formula & space group & case & functional & cell volume per atom [Å³/atom] & observed \\
\hline
NbY & R-3m, #166 & - & DFT (r2SCAN) & 23.5 & - \\
SbTaBi2Cl2 & P-6m2, #187 & - & optB88-vdW & 25.3 & - \\
TiGe3C4 & P3m1, #156 & - & PET-OMat-S (machine-learned potential) & 12.5 & - \\
TiSi & Cmmm, #65 & [001] axis strained uniaxially by -2.4% & PBE+rVV10L & 14.4 & - \\
ordered Ga0.5Al0.5As0.5Sb0.5 & P3m1, #156 & under biaxial strain of +2% in the (0001) plane & PET-OMAD-S (machine-learned potential) & 26.4 & - \\
SnGeSi & Imm2, #44 & [100] axis strained uniaxially by +1% & DFT (r2SCAN) & 25.7 & - \\
Mo2WZrSe2Te6 & Pm, #6 & pressure: 4 GPa & rev-vdW-DF2 & 23.2 & - \\
Cd5Pd5Sr2 & P-6m2, #187 & - & PW91 & 21.6 & - \\
GaTlZnO4 & R3m, #160 & [11-20] axis strained uniaxially by +1% & DFT (PBE) & 12.8 & - \\
Sc2CS & P3m1, #156 & - & DFT (PBEsol) & 19.5 & - \\
ordered Zn0.25Cd0.75Te & P-43m, #215 & [110] axis strained uniaxially by -2.4% & DFT-LDA & 31.2 & - \\
Al4Ga4N7As & Pm, #6 & pressure: 4.5 GPa & PET-OMat-S (machine-learned potential) & 12.1 & - \\
SnZrPb2O6 & I4/m, #87 & - & DFT (PBE) & 14.1 & - \\
AlRu2Nb & Fm-3m, #225 & - & DFT (PBE) & 14.8 & volume = 14.43 Å³/atom (diffraction) \\
ordered Zn0.5Hg0.5Se0.5Te0.5 & R3m, #160 & under biaxial strain of -3% in the (10-10) plane & DFT (PBEsol) & 27.6 & - \\
Pb2CGe & R3m, #160 & - & DFT (PBEsol) & 24.6 & - \\